{"formula": "LaSi2TaO8", "sg": "I-4m2", "case": "(100) surface, 6.9 Å film", "xc": "HSE06@PBE", "ionization energy [eV]": 8.4}
{"formula": "LiSbTiSnO6", "sg": "R3, No. 146", "xc": "MACE-MPA-0 (machine-learned potential)", "remark": "doubtful: the cell and its end members may not have kept one structure", "energy of mixing from LiSbSn2O6 and LiSbTi2O6 in the R3 structure [meV/atom]": 25.65}
{"formula": "Hf2TiSe4Te2", "sg": "P3m1, No. 156", "xc": "PBE+D3(BJ)", "energy of formation [eV/atom]": -1.1}
{"formula": "BiSbSeTe2", "sg": "C2/m, No. 12", "case": "sheet, thickness 1 layer", "xc": "DFT-HSE06", "ionization energy [eV]": 5.4}
{"formula": "SrZrO2", "sg": "R3m, No. 160", "xc": "DFT-r2SCAN", "remark": "without LO-TO splitting", "top optical phonon [cm-1]": 534}
{"formula": "ordered Co2Hf0.5Zr0.5Si2(010) surface", "sg": "C2/m, No. 12", "case": "7.4 Å thick film", "xc": "DFT-PBEsol", "work function [eV]": 4.6}
{"formula": "ordered PdSi0.5Ge0.5(010) surface", "sg": "Pmc21, No. 26", "case": "6.2 Å thick film", "xc": "DFT-r2SCAN", "work function [eV]": 4.3}
{"formula": "alpha-quartz SiO2", "sg": "P3221", "case": "(0001) surface, 7.3 Å film", "xc": "PBE+D4", "remark": "doubtful: it includes the strain energy of another functional's geometry", "surface energy [J/m2]": 2.3, "measured": "SiO2 (quartz, P3121): mean surface energy 0.78 J/m² (powder)"}
{"formula": "CsKS", "sg": "F-43m", "case": "(110) surface, 8.2 Å film", "xc": "RPBE", "surface energy [J/m2]": 0.2}
{"formula": "BaZrO3", "sg": "I4/mcm, No. 140", "xc": "SevenNet-l3i5+D3(BJ) (machine-learned potential)", "energy of formation [eV/atom]": -3.3, "measured": "BaZrO3 (Pm-3m): formation enthalpy -1780 kJ/mol (298 K, Barin's thermochemical tables)"}
{"formula": "ordered Sn1.5Si1.5N4", "sg": "P-6, No. 174", "case": "Ga_Si, substituted fraction x = 1/6", "xc": "DFT-r2SCAN", "remark": "doubtful", "net spin moment of the cell [μB]": 1}
{"formula": "AlAs", "case": "(110) film, ~14 Å thick, outermost As replaced by Sb", "xc": "DFT-PBEsol", "mean distance to the nearest neighbour [Å]": 2.463, "height between the outermost atoms [Å]": 13.04, "distance from a replaced site to the nearest atom of the rest of the film [Å]": 2.582}
{"formula": "ordered In0.5Ga0.25Al0.25N", "sg": "I-4, No. 82", "xc": "DFT-PBE", "theoretical widest gap near the Fermi level [eV]": 1.014, "theoretical gap between filled and empty levels [eV]": 1.014}
{"formula": "Si5C3", "sg": "P1, No. 1", "case": "neutral C_Si (next to 3 C), 32 atoms per supercell", "xc": "DFT-PBEsol", "remark": "doubtful: it relaxed to a cell whose proportions differ from the given one's by over 8%", "density of states within about 0.4 eV of the Fermi level [states/eV per atom]": 0.125}
{"formula": "TaNbO5", "sg": "Pmc21, No. 26", "case": "N_O (site 1 of 5), x_N = 5%", "xc": "DFT-PBE", "lattice constant a [Å]": 3.607, "lattice constant b [Å]": 12.03, "lattice constant c [Å]": 5.764, "mean distance from the doped site to its 2 nearest neighbours [Å]": 2.007, "change in volume per atom [%]": 0.609}
{"formula": "CsSrBr2Cl", "sg": "Pm, No. 6", "xc": "LAK", "volume [Å³/atom]": 40}